How well do first-principles methods describe K2HoWO4(PO4) (Ibca)?

Volume: calculated: r²SCAN 15.73 Å³/atom | lab: 15.83 Å³/atom (293 K, diffraction)